Relaxed structures from a DFT study of Nb on Pb's site in PbSe (Fm-3m)

They can include metastable forms and reference structures, such as a clean host or a free molecule. Learned potentials proposed many of the starting structures, and made any amorphous part.

A periodic cell (NbPb26Se27, charge +3), relaxed in r2SCAN+rVV10 with forces of up to 0.14 eV/Å left:
54
Lattice="9.2109 0 -9.2109 0 9.2109 -9.2109 9.2109 9.2109 0" pbc="T T T"
Se 9.2 9.206 -15.754
Se 12.286 12.266 -15.357
Se 15.378 15.359 -15.387
Pb 9.219 6.137 -15.325
Pb 9.21 12.279 -15.339
Pb 15.343 12.305 -15.345
Pb 12.307 15.327 -15.334
Se 9.199 6.145 -12.27
Pb 3.119 9.211 -12.325
Se 6.147 9.208 -12.283
Pb 9.224 9.216 -12.317
Se 12.27 9.21 -12.276
Se 9.201 12.272 -12.271
Pb 12.295 12.305 -12.294
Se 15.355 12.26 -12.289
Pb 15.336 15.323 -12.304
Se 12.252 15.361 -12.265
Se 9.214 2.622 -9.222
Pb 3.102 6.134 -9.21
Se 6.16 6.143 -9.23
Se 12.263 6.146 -9.208
Pb 15.337 6.143 -9.212
Pb 9.223 6.167 -9.206
Se 2.67 9.207 -9.238
Pb 6.107 9.218 -9.2
Se 9.214 9.216 -9.216
Pb 12.321 9.211 -9.224
Se 15.745 9.212 -9.209
Nb 18.416 9.212 -9.213
Pb 3.09 12.287 -9.218
Se 6.159 12.275 -9.228
Pb 9.21 12.275 -9.216
Se 12.267 12.274 -9.201
Pb 15.33 12.289 -9.216
Se 9.215 15.799 -9.22
Se 6.169 3.061 -6.173
Se 9.221 6.145 -6.167
Se 6.15 9.209 -6.157
Se 12.275 9.217 -6.152
Se 9.227 12.274 -6.163
Pb 6.106 0 -6.107
Pb 3.095 3.103 -6.121
Pb 6.135 6.117 -6.129
Se 3.074 6.157 -6.146
Pb 3.088 9.207 -6.128
Pb 9.199 9.212 -6.106
Se 3.044 3.059 -3.052
Pb 6.12 3.097 -3.096
Pb 3.089 6.117 -3.079
Pb 9.218 6.139 -3.09
Se 6.139 6.151 -3.083
Pb 6.126 9.21 -3.089
Pb 9.213 12.29 -3.097
Se 9.237 9.211 -2.68

A periodic cell (NbPb26Se27, charge +2, atomic moments summing to 0.8 μB), relaxed in r2SCAN+rVV10:
54
Lattice="9.2109 0 -9.2109 0 9.2109 -9.2109 9.2109 9.2109 0" pbc="T T T"
Se 9.221 9.209 -15.686
Se 12.285 12.279 -15.36
Se 15.381 15.359 -15.389
Pb 9.223 6.161 -15.343
Pb 9.223 12.263 -15.346
Pb 15.349 12.294 -15.348
Pb 12.309 15.343 -15.331
Se 9.196 6.138 -12.274
Se 6.139 9.205 -12.288
Pb 9.216 9.215 -12.324
Se 12.254 9.209 -12.262
Se 9.193 12.28 -12.271
Pb 12.291 12.296 -12.292
Se 15.349 12.264 -12.293
Pb 15.333 15.335 -12.31
Se 12.25 15.36 -12.26
Se 9.214 2.62 -9.218
Se 6.152 6.13 -9.232
Se 12.267 6.139 -9.202
Pb 3.085 6.163 -9.21
Pb 9.219 6.183 -9.206
Pb 15.346 6.157 -9.221
Se 2.731 9.216 -9.211
Pb 6.101 9.213 -9.214
Se 9.213 9.216 -9.216
Pb 12.328 9.214 -9.212
Se 15.689 9.207 -9.226
Pb 3.086 12.267 -9.206
Se 6.156 12.281 -9.234
Pb 9.213 12.26 -9.216
Se 12.269 12.289 -9.203
Pb 15.347 12.263 -9.217
Se 9.209 15.79 -9.219
Se 6.172 3.06 -6.176
Se 9.229 6.139 -6.164
Se 6.168 9.21 -6.173
Se 9.227 12.282 -6.163
Pb 6.139 0.003 -6.135
Pb 3.1 3.087 -6.116
Pb 6.142 6.128 -6.135
Se 3.074 6.154 -6.144
Pb 3.095 9.211 -6.121
Pb 9.214 9.211 -6.1
Se 12.283 9.214 -6.148
Pb 3.081 -0.001 -3.082
Pb 6.123 3.081 -3.094
Pb 3.085 6.128 -3.079
Se 6.138 6.141 -3.077
Pb 9.21 6.162 -3.079
Pb 6.123 9.212 -3.098
Pb 9.211 12.266 -3.083
Se 3.041 3.06 -3.048
Se 9.202 9.215 -2.752
Nb 9.21 9.205 -0.006

A periodic cell (NbPb63Se64, charge +2, atomic moments summing to 0.8 μB), relaxed in r2SCAN+rVV10:
128
Lattice="-12.2813 0 12.2813 0 12.2813 12.2813 -12.2813 12.2813 0" pbc="T T T"
Pb -6.137 6.143 0.003
Nb -12.279 12.282 0.004
Se -12.276 12.285 2.711
Pb -6.131 3.076 3.086
Se -3.062 3.07 3.067
Se -6.136 6.142 3.069
Pb -3.071 6.134 3.077
Pb -9.199 6.153 3.084
Pb -12.277 9.228 3.076
Se -9.212 9.216 3.07
Pb -6.138 9.209 3.086
Pb -15.331 12.283 3.056
Pb -9.219 12.283 3.063
Pb -12.276 15.34 3.077
Se -6.138 3.067 6.144
Pb -3.08 3.076 6.137
Pb -12.278 6.143 6.145
Se -9.213 6.142 6.147
Pb -6.139 6.142 6.144
Se -3.063 6.142 6.141
Se -12.277 9.226 6.106
Pb -9.196 9.208 6.144
Se -6.138 9.216 6.143
Pb -3.08 9.208 6.144
Pb -18.42 12.283 6.143
Se -15.331 12.283 6.123
Se -9.222 12.283 6.128
Pb -6.139 12.283 6.143
Se -12.277 15.339 6.106
Pb -12.278 18.424 6.144
Pb -9.197 3.076 6.151
Pb -12.275 12.283 6.192
Se -9.215 3.071 9.22
Pb -6.145 3.076 9.202
Se -12.282 6.116 9.22
Pb -9.205 6.134 9.211
Se -6.141 6.142 9.219
Pb -3.078 6.152 9.205
Se -15.344 9.212 9.219
Pb -12.282 9.19 9.179
Se -9.218 9.214 9.223
Pb -6.138 9.208 9.201
Se -3.065 9.215 9.217
Pb -21.507 12.283 9.232
Se -18.44 12.283 9.231
Pb -15.38 12.283 9.183
Se -12.284 12.284 9.185
Pb -9.189 12.284 9.195
Se -6.125 12.283 9.226
Pb -3.059 12.283 9.224
Se -15.345 15.354 9.218
Pb -12.282 15.381 9.177
Se -9.217 15.353 9.224
Se -12.281 18.451 9.222
Se -12.279 2.65 12.284
Se -15.344 6.116 12.281
Se -9.216 6.116 12.287
Pb -12.279 6.208 12.285
Pb -21.486 9.229 12.285
Se -18.456 9.226 12.286
Pb -15.385 9.189 12.281
Se -12.279 9.183 12.284
Pb -9.169 9.187 12.289
Se -6.101 9.227 12.282
Pb -3.071 9.227 12.282
Se -21.851 12.285 12.287
Pb -18.372 12.283 12.288
Se -15.378 12.284 12.28
Pb -12.278 12.287 12.286
Se -9.182 12.283 12.287
Pb -6.185 12.286 12.281
Se -2.708 12.284 12.28
Pb -21.485 15.34 12.288
Se -18.457 15.339 12.286
Se -6.102 15.341 12.283
Pb -3.071 15.339 12.284
Pb -15.388 15.381 12.281
Se -12.279 15.387 12.284
Pb -9.171 15.379 12.289
Pb -18.42 18.424 12.285
Pb -12.278 18.364 12.286
Se -15.342 18.451 12.282
Se -9.213 18.451 12.288
Se -12.279 21.913 12.284
Se -12.276 6.115 15.348
Se -15.34 9.213 15.345
Se -18.434 12.283 15.342
Se -6.119 12.283 15.336
Se -15.339 15.353 15.346
Se -18.417 18.424 15.35
Se -15.343 21.496 15.349
Pb -12.275 9.188 15.393
Se -9.213 9.213 15.35
Pb -15.369 12.283 15.375
Se -12.276 12.283 15.382
Pb -9.178 12.284 15.386
Se -21.493 15.35 15.352
Pb -18.419 15.358 15.367
Pb -12.275 15.378 15.391
Se -9.213 15.355 15.35
Pb -21.48 18.414 15.364
Pb -15.352 18.432 15.36
Se -12.276 18.451 15.351
Pb -18.412 21.49 15.367
Se -15.337 12.283 18.439
Pb -12.283 12.285 18.38
Se -9.227 12.283 18.444
Pb -21.478 15.357 18.425
Se -18.419 15.35 18.425
Pb -15.361 15.358 18.426
Se -21.495 18.424 18.428
Pb -18.419 18.424 18.425
Se -15.345 18.424 18.423
Pb -21.477 21.49 18.431
Se -18.42 21.499 18.424
Pb -15.361 21.489 18.419
Se -12.281 9.228 18.462
Se -12.281 15.341 18.462
Pb -12.28 9.228 21.493
Pb -12.28 15.34 21.493
Pb -18.418 15.358 21.484
Se -15.345 15.351 21.499
Pb -21.485 18.433 21.492
Se -18.422 18.424 21.5
Pb -15.358 18.414 21.486
Se -21.496 21.496 21.501
Pb -18.425 21.49 21.483
Se -12.283 12.284 21.856

A periodic cell (NbPb63Se64, charge +3), relaxed in r2SCAN+rVV10:
128
Lattice="-12.2813 0 12.2813 0 12.2813 12.2813 -12.2813 12.2813 0" pbc="T T T"
Pb -6.139 6.141 0.001
Pb -9.204 9.206 0.005
Se -12.279 12.283 2.642
Pb -3.077 0.001 3.08
Pb -6.138 3.085 3.084
Se -3.065 3.066 3.067
Pb 0.001 3.081 3.08
Pb -9.199 6.145 3.087
Se -6.141 6.142 3.068
Pb -3.083 6.142 3.084
Pb -12.279 9.202 3.081
Se -9.218 9.216 3.066
Pb -6.144 9.204 3.088
Pb -9.202 12.282 3.08
Pb -6.139 0.001 6.142
Pb -9.199 3.087 6.145
Se -6.141 3.065 6.142
Pb -3.083 3.085 6.14
Pb -12.28 6.142 6.143
Se -9.215 6.142 6.143
Pb -6.142 6.143 6.143
Se -3.065 6.142 6.143
Pb 0.001 6.141 6.142
Se -12.281 9.221 6.113
Pb -9.197 9.203 6.14
Se -6.14 9.215 6.143
Pb -3.084 9.204 6.148
Se -15.348 12.283 6.112
Se -9.225 12.283 6.11
Pb -6.141 12.282 6.142
Se -12.282 15.345 6.113
Pb -12.281 12.282 6.22
Pb -9.209 0.001 9.212
Pb -12.283 3.079 9.207
Se -9.216 3.066 9.218
Pb -6.144 3.087 9.2
Se -12.281 6.109 9.229
Pb -9.198 6.142 9.2
Se -6.14 6.142 9.217
Pb -3.084 6.146 9.201
Se -15.344 9.22 9.221
Pb -12.281 9.182 9.186
Se -9.217 9.219 9.221
Pb -6.136 9.203 9.2
Se -3.062 9.216 9.221
Se -18.453 12.282 9.217
Pb -15.385 12.284 9.179
Se -12.277 12.283 9.19
Pb -9.179 12.282 9.182
Se -6.108 12.283 9.227
Pb -3.077 12.283 9.204
Se -15.345 15.346 9.22
Se -9.218 15.346 9.22
Pb -12.284 15.385 9.183
Se -12.28 18.456 9.228
Pb -12.281 21.488 9.21
Se -12.286 2.644 12.286
Pb -15.36 3.083 12.281
Pb -9.207 3.077 12.284
Se -15.336 6.11 12.284
Se -9.225 6.109 12.284
Pb -6.14 6.143 12.282
Pb -12.281 6.219 12.284
Se -18.451 9.221 12.283
Pb -15.379 9.182 12.284
Se -12.281 9.184 12.284
Pb -9.181 9.182 12.286
Se -6.109 9.22 12.284
Nb -24.558 12.282 12.28
Se -21.913 12.282 12.292
Pb -18.347 12.283 12.286
Se -15.377 12.282 12.287
Pb -12.281 12.284 12.285
Se -9.187 12.284 12.28
Pb -6.216 12.283 12.283
Se -2.64 12.284 12.281
Se -18.452 15.345 12.282
Se -6.11 15.344 12.284
Pb -15.38 15.385 12.282
Se -12.28 15.382 12.283
Pb -9.182 15.384 12.285
Pb -12.282 18.348 12.285
Se -15.337 18.456 12.283
Se -9.226 18.456 12.282
Pb -15.356 21.485 12.284
Se -12.283 21.918 12.288
Se -12.282 6.11 15.34
Se -15.344 9.219 15.347
Se -9.217 9.219 15.348
Se -18.454 12.282 15.34
Se -6.109 12.283 15.35
Se -21.5 15.348 15.346
Se -15.345 15.346 15.347
Se -9.218 15.345 15.346
Se -18.422 18.422 15.349
Se -12.281 18.456 15.339
Se -15.345 21.499 15.348
Pb -12.279 9.18 15.384
Pb -15.383 12.283 15.385
Se -12.284 12.283 15.38
Pb -9.175 12.282 15.388
Pb -18.426 15.36 15.367
Pb -12.281 15.384 15.381
Pb -21.48 18.418 15.368
Pb -15.362 18.424 15.366
Pb -18.417 21.479 15.367
Pb -12.284 12.283 18.351
Se -18.422 15.349 18.423
Pb -21.479 15.362 18.42
Pb -15.365 15.361 18.428
Se -21.497 18.422 18.424
Pb -18.422 18.421 18.425
Se -15.347 18.423 18.424
Pb -21.478 21.477 18.429
Se -18.421 21.5 18.424
Pb -15.363 21.48 18.422
Se -12.28 9.219 18.455
Se -15.338 12.282 18.456
Se -9.215 12.282 18.456
Se -12.281 15.344 18.454
Se -15.344 15.349 21.502
Pb -18.418 15.363 21.48
Pb -21.478 18.424 21.481
Se -18.422 18.422 21.499
Pb -15.364 18.419 21.482
Se -21.497 21.499 21.5
Pb -18.424 21.478 21.482
Se -12.29 12.284 21.916

A periodic cell (NbPb63Se64, charge +2, atomic moments summing to 0.7 μB), relaxed in r2SCAN+rVV10:
128
Lattice="-12.2813 0 12.2813 0 12.2813 12.2813 -12.2813 12.2813 0" pbc="T T T"
Pb -6.138 6.144 0.003
Se -12.279 12.278 2.721
Pb -6.135 3.078 3.086
Se -3.062 3.07 3.067
Pb -9.196 6.146 3.087
Se -6.137 6.142 3.07
Pb -3.077 6.141 3.083
Pb -12.275 9.229 3.084
Se -9.213 9.215 3.07
Pb -6.137 9.207 3.086
Pb -15.338 12.284 3.062
Pb -9.215 12.284 3.067
Pb -12.275 15.334 3.079
Pb -9.197 3.078 6.148
Se -6.139 3.068 6.143
Pb -3.081 3.078 6.141
Pb -12.279 6.144 6.144
Se -9.211 6.142 6.146
Pb -6.138 6.143 6.144
Se -3.064 6.142 6.142
Se -12.279 9.224 6.119
Pb -9.197 9.207 6.146
Se -6.139 9.216 6.143
Pb -3.08 9.207 6.143
Pb -18.42 12.284 6.143
Se -15.341 12.284 6.13
Se -9.221 12.283 6.134
Pb -6.139 12.283 6.144
Se -12.28 15.344 6.118
Pb -12.279 18.425 6.145
Pb -12.279 12.283 6.204
Se -9.216 3.07 9.222
Pb -6.142 3.078 9.201
Se -12.28 6.117 9.233
Pb -9.2 6.141 9.206
Se -6.14 6.142 9.217
Pb -3.081 6.147 9.201
Se -15.343 9.217 9.219
Pb -12.28 9.19 9.19
Se -9.217 9.217 9.223
Pb -6.14 9.207 9.202
Se -3.065 9.216 9.218
Pb -21.502 12.283 9.226
Se -18.434 12.282 9.223
Pb -15.379 12.283 9.185
Se -12.28 12.284 9.19
Pb -9.184 12.283 9.19
Se -6.129 12.283 9.226
Pb -3.061 12.283 9.221
Se -15.344 15.349 9.22
Se -9.217 15.349 9.223
Pb -12.281 15.379 9.191
Se -12.28 18.45 9.232
Nb -12.279 0.005 12.284
Se -12.278 2.652 12.282
Se -15.331 6.118 12.284
Se -9.226 6.118 12.287
Pb -12.278 6.224 12.285
Pb -21.482 9.231 12.287
Se -18.445 9.224 12.283
Pb -15.373 9.191 12.282
Se -12.279 9.183 12.284
Pb -9.184 9.19 12.287
Se -6.113 9.223 12.284
Pb -3.077 9.231 12.281
Se -21.84 12.283 12.285
Pb -18.36 12.283 12.284
Se -15.374 12.283 12.283
Pb -12.279 12.286 12.286
Se -9.184 12.285 12.285
Pb -6.197 12.283 12.285
Se -2.718 12.281 12.284
Pb -21.483 15.336 12.289
Se -18.445 15.344 12.284
Se -6.113 15.343 12.285
Pb -3.073 15.335 12.282
Pb -15.373 15.378 12.283
Se -12.279 15.384 12.284
Pb -9.185 15.379 12.287
Pb -12.279 18.346 12.285
Pb -18.419 18.425 12.285
Se -15.331 18.45 12.283
Se -9.227 18.45 12.286
Se -12.281 21.918 12.287
Se -12.277 6.118 15.338
Se -15.34 9.217 15.346
Se -9.213 9.217 15.349
Se -18.429 12.283 15.342
Se -6.125 12.284 15.345
Se -15.34 15.349 15.346
Se -12.277 18.45 15.336
Se -15.341 21.497 15.347
Pb -12.276 9.19 15.38
Pb -15.374 12.284 15.379
Se -12.278 12.284 15.38
Pb -9.179 12.283 15.385
Se -9.214 15.348 15.35
Se -21.492 15.352 15.351
Pb -18.417 15.359 15.368
Pb -12.277 15.378 15.379
Pb -21.476 18.421 15.369
Se -18.418 18.423 15.352
Pb -15.357 18.426 15.364
Pb -18.415 21.488 15.366
Se -15.337 12.283 18.434
Pb -12.279 12.284 18.368
Se -9.218 12.282 18.438
Se -18.42 15.35 18.425
Pb -21.476 15.36 18.427
Pb -15.361 15.359 18.424
Se -21.493 18.424 18.427
Pb -18.419 18.422 18.425
Se -15.347 18.424 18.423
Pb -21.478 21.488 18.428
Se -18.42 21.498 18.425
Pb -15.36 21.489 18.422
Se -12.278 9.223 18.45
Se -12.279 15.343 18.451
Pb -12.281 9.233 21.489
Pb -12.282 15.337 21.489
Pb -18.42 15.36 21.482
Se -15.345 15.351 21.498
Pb -21.48 18.426 21.487
Se -18.421 18.424 21.498
Pb -15.361 18.42 21.483
Se -21.496 21.497 21.502
Pb -18.421 21.488 21.484
Se -12.28 12.285 21.845

A periodic cell (NbPb26Se27, charge +3), relaxed in HSE06:
54
Lattice="9.2109 0 -9.2109 0 9.2109 -9.2109 9.2109 9.2109 0" pbc="T T T"
Se 9.187 9.207 -15.794
Se 12.282 12.267 -15.358
Se 15.378 15.363 -15.389
Pb 9.214 6.145 -15.337
Pb 9.209 12.272 -15.349
Pb 15.337 12.307 -15.339
Pb 12.31 15.32 -15.33
Se 9.196 6.137 -12.276
Se 6.137 9.206 -12.292
Pb 9.229 9.216 -12.308
Se 12.273 9.21 -12.279
Se 9.2 12.279 -12.273
Pb 12.3 12.306 -12.302
Se 15.353 12.259 -12.286
Pb 15.334 15.318 -12.305
Se 12.251 15.362 -12.263
Se 9.208 2.573 -9.219
Pb 3.091 6.146 -9.214
Se 6.153 6.137 -9.233
Se 12.267 6.14 -9.207
Pb 9.222 6.173 -9.206
Pb 15.351 6.151 -9.206
Se 2.643 9.207 -9.238
Pb 6.115 9.215 -9.201
Se 9.212 9.214 -9.214
Pb 12.311 9.212 -9.227
Se 15.787 9.214 -9.193
Pb 3.079 12.272 -9.219
Se 6.156 12.279 -9.229
Pb 9.212 12.261 -9.216
Se 12.271 12.284 -9.204
Pb 15.341 12.282 -9.212
Se 9.212 15.844 -9.216
Se 6.172 3.057 -6.174
Se 9.223 6.143 -6.164
Se 3.068 6.161 -6.15
Se 6.153 9.21 -6.159
Se 9.227 12.281 -6.16
Pb 6.109 0 -6.109
Pb 3.098 3.105 -6.121
Pb 6.131 6.116 -6.125
Pb 3.079 9.211 -6.141
Pb 9.203 9.211 -6.117
Se 12.286 9.214 -6.143
Pb 3.107 0 -3.105
Pb 6.122 3.103 -3.096
Pb 3.094 6.118 -3.086
Se 6.139 6.154 -3.078
Pb 9.223 6.154 -3.077
Pb 6.138 9.213 -3.078
Pb 9.216 12.278 -3.086
Se 3.045 3.058 -3.048
Se 9.232 9.213 -2.651
Nb 9.214 9.208 -0.012

A periodic cell (NbPb26Se27, charge +2, net moment 1 μB), relaxed in HSE06:
54
Lattice="9.2109 0 -9.2109 0 9.2109 -9.2109 9.2109 9.2109 0" pbc="T T T"
Se 9.226 9.209 -15.698
Se 12.285 12.28 -15.356
Se 15.382 15.358 -15.39
Pb 9.223 6.168 -15.334
Pb 9.222 12.255 -15.338
Pb 15.346 12.292 -15.345
Pb 12.31 15.344 -15.331
Se 9.193 6.138 -12.273
Pb 3.079 9.212 -12.286
Se 6.14 9.205 -12.287
Pb 9.214 9.215 -12.317
Se 12.241 9.21 -12.252
Se 9.194 12.279 -12.27
Pb 12.294 12.293 -12.294
Se 15.346 12.268 -12.294
Pb 15.332 15.34 -12.309
Se 12.248 15.359 -12.259
Se 9.209 2.589 -9.22
Se 6.157 6.135 -9.234
Se 12.266 6.141 -9.201
Pb 3.096 6.167 -9.208
Pb 9.221 6.22 -9.207
Pb 15.342 6.168 -9.219
Se 2.731 9.21 -9.206
Pb 6.11 9.215 -9.216
Se 9.213 9.215 -9.216
Pb 12.32 9.212 -9.211
Se 15.689 9.211 -9.231
Pb 9.213 12.217 -9.215
Pb 3.091 12.256 -9.207
Se 6.157 12.279 -9.235
Se 12.264 12.284 -9.202
Pb 15.337 12.258 -9.218
Se 9.213 15.826 -9.217
Se 6.173 3.061 -6.178
Se 9.228 6.141 -6.165
Se 6.18 9.209 -6.184
Se 12.281 9.215 -6.15
Se 9.229 12.282 -6.164
Pb 6.141 0.001 -6.141
Pb 3.101 3.084 -6.116
Pb 6.139 6.131 -6.132
Se 3.076 6.151 -6.143
Pb 3.096 9.213 -6.125
Pb 9.216 9.211 -6.108
Pb 6.123 3.08 -3.094
Pb 3.087 6.131 -3.081
Se 6.136 6.14 -3.082
Pb 9.212 6.169 -3.087
Pb 6.123 9.21 -3.094
Pb 9.211 12.258 -3.091
Se 3.039 3.062 -3.047
Se 9.196 9.212 -2.741
Nb 9.211 9.207 -0.007

A periodic cell (NbPb26Se27, charge +1), relaxed in HSE06:
54
Lattice="9.2109 0 -9.2109 0 9.2109 -9.2109 9.2109 9.2109 0" pbc="T T T"
Se 9.257 9.254 -15.609
Pb 12.241 9.205 -15.38
Pb 15.309 12.275 -15.383
Se 12.329 12.299 -15.297
Se 15.41 15.388 -15.322
Pb 9.165 9.18 -12.378
Pb 12.241 12.277 -12.311
Pb 15.291 15.326 -12.326
Se 9.248 6.172 -12.222
Se 6.186 9.226 -12.231
Se 12.316 9.235 -12.215
Se 9.249 12.305 -12.213
Se 15.401 12.289 -12.228
Se 12.303 15.389 -12.218
Pb 9.159 6.003 -9.265
Pb 9.148 12.127 -9.266
Pb 15.312 12.236 -9.255
Se 9.266 2.719 -9.155
Pb 12.241 3.056 -9.233
Se 6.199 6.174 -9.171
Se 12.31 6.178 -9.154
Nb 0.043 9.216 -9.172
Pb 6.045 9.182 -9.248
Se 9.217 9.176 -9.197
Pb 12.227 9.178 -9.25
Se 15.796 9.242 -9.158
Se 2.8 9.25 -9.164
Se 6.208 12.306 -9.171
Pb 12.222 15.334 -9.244
Se 12.312 12.304 -9.149
Se 9.267 15.811 -9.149
Pb 9.176 3.048 -6.179
Pb 6.096 6.117 -6.17
Pb 12.243 6.124 -6.164
Pb 9.162 9.174 -6.193
Pb 15.312 9.189 -6.184
Pb 12.247 12.28 -6.17
Pb 9.167 15.333 -6.192
Se 6.214 3.083 -6.111
Se 3.114 6.192 -6.093
Se 9.261 6.18 -6.106
Se 6.206 9.236 -6.1
Se 12.34 9.252 -6.081
Se 9.27 12.307 -6.11
Pb 6.087 3.066 -3.117
Pb 3.035 6.117 -3.107
Pb 9.154 6.134 -3.085
Pb 6.096 9.201 -3.105
Pb 12.229 9.195 -3.099
Pb 9.16 12.243 -3.104
Se 3.096 3.081 -2.993
Se 6.181 6.158 -3.026
Se 9.257 9.251 -2.624
Pb 6.122 6.134 -0.045

A periodic cell (NbPb26Se27, charge +1, net moment 2 μB), relaxed in HSE06:
54
Lattice="9.2109 0 -9.2109 0 9.2109 -9.2109 9.2109 9.2109 0" pbc="T T T"
Nb 9.247 9.231 -18.382
Se 9.264 9.235 -15.588
Pb 12.249 9.204 -15.369
Pb 15.304 12.274 -15.386
Se 12.338 12.296 -15.296
Se 15.423 15.384 -15.312
Pb 9.169 9.181 -12.358
Pb 12.235 12.276 -12.323
Pb 15.292 15.328 -12.333
Se 9.241 6.168 -12.204
Se 6.195 9.224 -12.221
Se 12.309 9.231 -12.199
Se 9.244 12.287 -12.208
Se 15.407 12.29 -12.22
Se 12.318 15.385 -12.205
Pb 12.214 3.049 -9.253
Pb 9.147 6.046 -9.269
Pb 9.151 12.166 -9.266
Se 9.262 2.747 -9.156
Se 6.21 6.166 -9.179
Se 12.322 6.176 -9.154
Se 2.817 9.234 -9.157
Pb 6.061 9.179 -9.244
Se 9.222 9.186 -9.194
Pb 12.243 9.189 -9.245
Se 15.733 9.235 -9.176
Pb 15.312 12.246 -9.247
Se 6.207 12.289 -9.175
Pb 12.201 15.342 -9.245
Se 9.266 15.767 -9.151
Se 12.32 12.298 -9.148
Pb 9.162 3.047 -6.2
Pb 6.084 6.12 -6.179
Pb 12.246 6.122 -6.164
Pb 9.167 9.188 -6.166
Pb 15.316 9.201 -6.184
Pb 12.241 12.286 -6.169
Pb 9.168 15.34 -6.213
Se 6.214 3.082 -6.099
Se 3.123 6.183 -6.087
Se 9.267 6.179 -6.098
Se 6.219 9.231 -6.11
Se 12.334 9.242 -6.09
Se 9.273 12.297 -6.103
Pb 6.074 3.062 -3.13
Pb 3.022 6.12 -3.121
Pb 9.163 6.146 -3.075
Pb 6.104 9.19 -3.102
Pb 12.223 9.201 -3.102
Pb 9.166 12.243 -3.107
Se 3.11 3.083 -2.991
Se 6.187 6.155 -3.018
Se 9.243 9.235 -2.696
Pb 6.131 6.144 -0.039

A periodic cell (NbPb26Se27, charge +2, net moment 1 μB), relaxed in HSE06:
54
Lattice="9.2109 0 -9.2109 0 9.2109 -9.2109 9.2109 9.2109 0" pbc="T T T"
Se 9.195 9.209 -15.73
Se 12.28 12.267 -15.369
Se 15.371 15.36 -15.381
Pb 6.127 9.211 -15.311
Pb 12.276 9.213 -15.347
Pb 15.353 12.301 -15.332
Pb 12.296 15.329 -15.343
Pb 9.222 3.075 -12.255
Se 9.199 6.152 -12.266
Se 6.131 9.202 -12.287
Pb 9.236 9.214 -12.286
Se 12.269 9.207 -12.283
Se 9.199 12.251 -12.268
Pb 12.301 12.298 -12.297
Se 15.347 12.252 -12.284
Pb 15.351 15.323 -12.297
Pb 9.219 15.352 -12.266
Se 12.258 15.356 -12.273
Se 9.204 2.665 -9.217
Pb 6.172 3.083 -9.2
Pb 12.268 3.078 -9.215
Se 6.154 6.142 -9.225
Se 12.265 6.144 -9.218
Pb 9.222 6.188 -9.211
Se 2.652 9.207 -9.229
Pb 6.155 9.215 -9.194
Se 9.211 9.217 -9.214
Pb 12.278 9.216 -9.234
Se 15.771 9.207 -9.201
Se 6.151 12.267 -9.225
Pb 9.22 12.289 -9.21
Se 12.265 12.275 -9.216
Pb 6.163 15.344 -9.205
Pb 12.272 15.35 -9.223
Se 9.208 15.732 -9.219
Se 6.16 3.054 -6.17
Pb 9.222 3.079 -6.16
Se 3.07 6.161 -6.157
Se 9.218 6.164 -6.179
Se 6.154 9.208 -6.163
Se 12.285 9.215 -6.154
Se 9.219 12.256 -6.177
Pb 9.216 15.352 -6.157
Pb 3.09 3.102 -6.126
Pb 6.138 6.125 -6.129
Pb 9.206 9.217 -6.134
Se 3.046 3.055 -3.062
Pb 6.144 3.095 -3.08
Pb 3.083 6.128 -3.09
Se 6.135 6.147 -3.075
Pb 6.161 9.211 -3.08
Pb 12.303 9.21 -3.11
Se 9.216 9.204 -2.728
Nb 9.212 9.205 -0.017

A periodic cell (NbPb26Se27, charge +3), relaxed in DD-RSH-CAM:
54
Lattice="9.2109 0 -9.2109 0 9.2109 -9.2109 9.2109 9.2109 0" pbc="T T T"
Se 9.189 9.206 -15.78
Se 12.283 12.268 -15.359
Se 15.38 15.363 -15.39
Pb 9.216 6.144 -15.333
Pb 9.211 12.273 -15.346
Pb 15.341 12.303 -15.343
Pb 12.31 15.323 -15.33
Se 9.195 6.139 -12.273
Se 6.14 9.206 -12.292
Pb 9.228 9.215 -12.284
Se 12.273 9.21 -12.278
Se 9.199 12.278 -12.27
Pb 12.296 12.304 -12.298
Se 15.354 12.259 -12.286
Pb 15.334 15.319 -12.306
Se 12.251 15.364 -12.261
Se 9.211 2.588 -9.221
Pb 3.094 6.142 -9.212
Se 6.156 6.137 -9.235
Se 12.265 6.141 -9.205
Pb 15.347 6.149 -9.21
Pb 9.221 6.196 -9.206
Se 2.649 9.206 -9.245
Pb 6.141 9.216 -9.199
Se 9.214 9.214 -9.216
Pb 12.287 9.212 -9.226
Se 15.773 9.213 -9.194
Pb 9.211 12.24 -9.216
Pb 3.082 12.278 -9.218
Se 6.159 12.281 -9.231
Se 12.267 12.282 -9.201
Pb 15.339 12.282 -9.214
Se 9.215 15.829 -9.217
Se 6.172 3.057 -6.175
Se 9.225 6.141 -6.166
Se 3.068 6.16 -6.151
Se 6.149 9.21 -6.156
Se 9.229 12.282 -6.163
Pb 6.111 0 -6.112
Pb 3.098 3.103 -6.119
Pb 6.134 6.119 -6.128
Pb 3.083 9.211 -6.135
Pb 9.2 9.211 -6.141
Se 12.284 9.214 -6.145
Pb 3.109 0.001 -3.108
Pb 6.121 3.101 -3.097
Pb 3.09 6.118 -3.083
Pb 9.22 6.148 -3.082
Se 6.141 6.153 -3.077
Pb 6.132 9.211 -3.083
Pb 9.215 12.282 -3.09
Se 3.044 3.056 -3.047
Se 9.239 9.214 -2.657
Nb 9.209 9.21 -0.006
